[PET-OMAD-S (machine-learned potential)] Ba4AsBiO in I4mm, no. 107: V/N = 34.7 Å3/atom
[TM] TiPdSi in Pnma, no. 62: V/N = 14.5 Å3/atom
[r2SCANh+SOC] Cd3Pb2STe4 in R3m, no. 160: V/N = 36.9 Å3/atom
[r2SCAN] lonsdaleite Ge, (0001) plane strained biaxially by +2.4%: V/N = 23.7 Å3/atom; vs experiment: unstrained Ge (Fd-3m): volume 22.63 Å³/atom (298 K, diffraction)
[r2SCAN] NaAgPtBr6 in P312, no. 149: V/N = 29.7 Å3/atom
[vdW-DF-cx] Ba4SbTe2Cl in I4/mmm, no. 139: V/N = 40.8 Å3/atom
[r2SCAN+rVV10] AgAu4Sn in F-43m: V/N = 19.4 Å3/atom
[PET-OMAD-S (machine-learned potential)] MgSeO4 in Pmn2_1, no. 31: V/N = 11.8 Å3/atom
[r2SCAN+D3(BJ)] Rb2Pd3Se4 in Fmmm: V/N = 26.2 Å3/atom
[HSEsol] D022 VNi3 in I4/mmm: V/N = 10.5 Å3/atom; vs experiment: volume 11.14 Å³/atom (diffraction)
[PET-OMat-S (machine-learned potential)] Sr5AsP7 in Cm, no. 8: V/N = 26.5 Å3/atom
[rMS-RPBEl] YHfB4 in P6/mmm, no. 191, 1:1 superlattice: V/N = 11.0 Å3/atom
[r2SCAN] Al2NP in R3m, no. 160, pressurized to 7.5 GPa: V/N = 14.2 Å3/atom
[PBEsol] Y2Rh3Ge in R-3m: V/N = 17.2 Å3/atom
[LDA] InAsO4 in Cmcm, no. 63: V/N = 12.6 Å3/atom
[HSE06] Y2CoPtB in P4/mmm, no. 123, (110) plane strained biaxially by +1.5%: V/N = 18.7 Å3/atom
[PBEsol] ordered InSn0.25Ge0.75Bi in Cm, no. 8: V/N = 25.7 Å3/atom
[PBEsol] LiAgO in Cmmm, no. 65: V/N = 11.9 Å3/atom
[HSE12s] Pd4CuAuSn4 in C2/m: V/N = 19.1 Å3/atom
[PET-OMat-S (machine-learned potential)] Rb3NbSe4 in I-43m, no. 217: V/N = 37.9 Å3/atom
[r2SCAN] PtAuSn4 in P4/mmm, no. 123: V/N = 24.0 Å3/atom
[PBEsol] Cs2Ca2SbBi in P4mm, no. 99: V/N = 42.7 Å3/atom
[PBEsol] AlB5P5As in Pm, no. 6, -1% [010] uniaxial strain: V/N = 13.1 Å3/atom
[MACE-MPA-0 (machine-learned potential)] RhPt2Al2 in C2/m, no. 12: V/N = 15.5 Å3/atom
[MACE-MPA-0 (machine-learned potential)] MnGa4 in Im-3m, no. 229, (111) plane strained biaxially by -1%: V/N = 17.7 Å3/atom
[PET-OMat-S (machine-learned potential)] La6AsP3Se2 in C2, no. 5: V/N = 28.2 Å3/atom
[PET-OMAD-S (machine-learned potential)] Cu2AuAg6Sn3 in C2/m, no. 12: V/N = 17.3 Å3/atom
[HSE06] ordered ScTa0.5Nb0.5O4 in P2, no. 3: V/N = 11.6 Å3/atom
[MS-B86bl] Y3Au2In in P4/mmm, no. 123, (100) plane strained biaxially by +1%: V/N = 24.6 Å3/atom
[SevenNet-l3i5 (machine-learned potential)] LaCuSeTe in R-3m: V/N = 27.5 Å3/atom
[r2SCAN] In5AlP4Sb2 in P3m1, no. 156, +1.5% [1-100] uniaxial strain: V/N = 27.9 Å3/atom
[PBEsol] Cd2Zn4S2TeSe3 in C2, no. 5: V/N = 24.0 Å3/atom